In experiments on FeSi2 (P4/mmm), the formation enthalpy is -77.8 kJ/mol (tetragonal). When linzhiite (iron disilicide) is calculated with HSE06, the formation energy from the elements is -0.04 eV atom⁻¹.

When FeMn2Zn [P4/mmm, no. 123] is calculated with WC (remark: doubtful: it includes the strain energy of another functional's geometry), the formation energy from the elements is 0.11 eV atom⁻¹.

When BaCaGe2Zn2 [P-3m1, no. 164] is calculated with MACE-MPA-0 (machine-learned potential), the formation energy from the elements is -0.52 eV atom⁻¹.

When Rb3ClBr2 [P-3m1] is calculated with MS2 (remark: doubtful: it includes the strain energy of another functional's geometry), the formation energy from the elements is -1.99 eV atom⁻¹.

When BaF6Te [Fm-3m, no. 225] is calculated with HSE06, the formation energy from the elements is -2.83 eV atom⁻¹.

We ran r²SCAN on Cs4Pt2S2SeTe [Cm, no. 8] and found that its formation energy from the elements is -1.05 eV atom⁻¹.

When Br5K2P [C2, no. 5] is calculated with optB88-vdW (remark: doubtful: it includes the strain energy of another functional's geometry), the formation energy from the elements is -1.25 eV atom⁻¹.

When CaO8P2Zr [P-3m1, no. 164] is calculated with r²SCAN, the formation energy from the elements is -2.99 eV atom⁻¹.

We ran PET-OMAD-S (machine-learned potential) on InN4Sc2Y [Cmmm, no. 65] and found that its formation energy from the elements is -1.42 eV atom⁻¹.

When V2Rh [Fd-3m] is calculated with RPA@PBEsol (remark: doubtful: it includes the strain energy of another functional's geometry), the formation energy from the elements is -0.16 eV atom⁻¹.

We ran r²SCAN on GaInS4Sr [P4/nbm, no. 125] and found that its formation energy from the elements is -1.28 eV atom⁻¹.

We ran SCAN+rVV10 on In2PSb [Cm] and found that its formation energy from the elements is -0.20 eV atom⁻¹.

We ran PBEsol on Cu2Li2SeTe [P-6m2, no. 187] and found that its formation energy from the elements is -0.51 eV atom⁻¹.

We ran HSE06 on BaN2Sr4Te2 [C2/m, no. 12] and found that its formation energy from the elements is -1.07 eV atom⁻¹.

We ran revTPSS on B4CaZr [P6/mmm, no. 191] and found that its formation energy from the elements is -0.63 eV atom⁻¹.

When Al2In3PSb4 [R3m, no. 160] is calculated with GAM, the formation energy from the elements is 0.14 eV atom⁻¹.

When ClInS2Sr [C2/m, no. 12] is calculated with PET-MAD-S 1.6 (machine-learned potential), the formation energy from the elements is -1.60 eV atom⁻¹.

When BeHg4Se4Te [Imm2, no. 44] is calculated with PBEsol, the formation energy from the elements is -0.23 eV atom⁻¹.

We ran GAM on AgO2Rb5Te [P4/mmm, no. 123] and found that its formation energy from the elements is -0.81 eV atom⁻¹.

We ran r2SCAN+D3(BJ)-ATM on Cu2InGaTe4 [I-42m] and found that its formation energy from the elements is -0.33 eV atom⁻¹.

When CuMo6Rh [Pm-3, no. 200] is calculated with MACE-MPA-0 (machine-learned potential), the formation energy from the elements is 0.04 eV atom⁻¹.

When AuO3Ru [Pmmm, no. 47] is calculated with PBEsol, the formation energy from the elements is -0.59 eV atom⁻¹.

Experimentally, AlIr (Pm-3m) has a formation enthalpy of -185 kJ/mol (give or take 0.018, by direct synthesis calorimetry). When B2 AlIr is calculated with RPA@PBEsol (remark: doubtful: it includes the strain energy of another functional's geometry), the formation energy from the elements is -0.95 eV atom⁻¹.

When NiOSc2 [R3m, no. 160] is calculated with WC (remark: doubtful: it includes the strain energy of another functional's geometry), the formation energy from the elements is -1.57 eV atom⁻¹.